Calculated properties

With HSE06 hybrid DFT, we obtain for Ti4NbWAl6 (No. 12) a volume of 15.8 Å³ per atom.
With r2SCAN+SOC, we obtain for MgIrZn2 (No. 119) a volume of 14.4 Å³ per atom.
With DFT-LDA, we obtain for BaSrCu3O5 (Amm2) a volume of 13.5 Å³ per atom.
With B3LYP, we obtain for InAlAsSb (No. 25) a volume of 29.8 Å³ per atom.
Calculations on Li2TlP (No. 225) with r2SCAN meta-GGA yield a volume of 17.7 Å³ per atom.
With WC, we obtain for ordered Mg0.25Cd0.75Te (No. 156) a volume of 34.3 Å³ per atom.
Calculations on cubic SnTe (-2.25% [001] uniaxial strain) with DFT (PBEsol) yield a volume of 30.3 Å³ per atom. As measured, unstrained SnTe (Fm-3m) has a volume of 31.11 Å³/atom (diffraction).
With HSE06 hybrid DFT, we obtain for ordered Ta5Mo0.5W0.5 (No. 12) a volume of 17.6 Å³ per atom.
Calculations on antiperovskite Sr3SnO (Pm-3m) with HISS+SOC yield a volume of 27.0 Å³ per atom.
With WC, we obtain for Cs2TiCl6 (No. 225) a volume of 29.5 Å³ per atom. As measured, it has a volume of 29.64 Å³/atom (diffraction).
Calculations on CoO (No. 131) with r2SCAN meta-GGA (remark: doubtful: it relaxed to a cell whose proportions differ from the given one's by over 8%) yield a volume of 9.8 Å³ per atom. In experiments on CoO (Fm-3m), the volume is 9.65 Å³/atom (diffraction).
Calculations on Mn5Pt (No. 65) with DFT (PBEsol) (remark: doubtful) yield a volume of 11.8 Å³ per atom.
Calculations on Ta2NbSi2C5 (No. 156) with DFT (PBEsol) yield a volume of 12.4 Å³ per atom.
With optB88-vdW, we obtain for HgP2 (No. 194) a volume of 23.6 Å³ per atom.
Calculations on Fe2RuAl3 (No. 123) with SevenNet-l3i5 (machine-learned potential) yield a volume of 12.3 Å³ per atom.
With HSE12+SOC, we obtain for La2PdIrAl4 (Amm2) a volume of 21.1 Å³ per atom.
Calculations on CdGePBi (No. 24) with DFT-LDA yield a volume of 26.6 Å³ per atom.
With BEEF-vdW, we obtain for MgCdSe2 (P4/mmm) a volume of 22.9 Å³ per atom.
Calculations on TiVTa2O8 (No. 44) with r2SCAN+rVV10 yield a volume of 11.1 Å³ per atom.
Calculations on ScY2Ga2N5 (No. 160) with HSE06 hybrid DFT yield a volume of 14.6 Å³ per atom.
With r2SCAN meta-GGA, we obtain for TaMoIr2 (No. 47) a volume of 15.3 Å³ per atom.
Calculations on LaScNi2Sn2 (No. 164) (at 2 GPa) with DFT (PBEsol) yield a volume of 19.9 Å³ per atom.
Calculations on TiTaVC2 (No. 5) with DFT (PBEsol) (remark: doubtful: it relaxed to a cell whose proportions differ from the given one's by over 8%) yield a volume of 11.8 Å³ per atom.
With DFT-LDA, we obtain for rock-salt YAs (Fm-3m) a volume of 23.1 Å³ per atom. In the lab, it shows a volume of 24.21 Å³/atom (diffraction).
Calculations on In4AsPSb2 (No. 8) with PET-OMat-S (machine-learned potential) yield a volume of 32.1 Å³ per atom.
With r2SCAN meta-GGA, we obtain for IrPtCu2Al4 (No. 156) a volume of 14.5 Å³ per atom.
Calculations on Nowotny–Juza LiZnN (+1% [111] uniaxial strain) with PBEsol+D3 yield a volume of 9.4 Å³ per atom. Experiment gives unstrained LiZnN (F-43m) a volume of 9.67 Å³/atom (diffraction).
Calculations on Mg4CuAg3Sb4 (No. 215) with r2SCAN meta-GGA yield a volume of 22.1 Å³ per atom.
With r2SCAN meta-GGA, we obtain for BaLaZn2Sb2 (No. 164) a volume of 28.6 Å³ per atom.
With HSE06 hybrid DFT, we obtain for TaTi5C3N3 (No. 99) a volume of 9.9 Å³ per atom.
With DFT (PBEsol), we obtain for double perovskite LiLa2NbO6 a volume of 12.7 Å³ per atom.
With DFT (PBEsol), we obtain for TeO2 (No. 5) (-1.5% biaxial strain parallel to (100)) (remark: doubtful: it relaxed to a cell whose proportions differ from the given one's by over 8%) a volume of 14.9 Å³ per atom. When unstrained TeO2 (P41212) is measured, the volume is 14.70 Å³/atom (diffraction).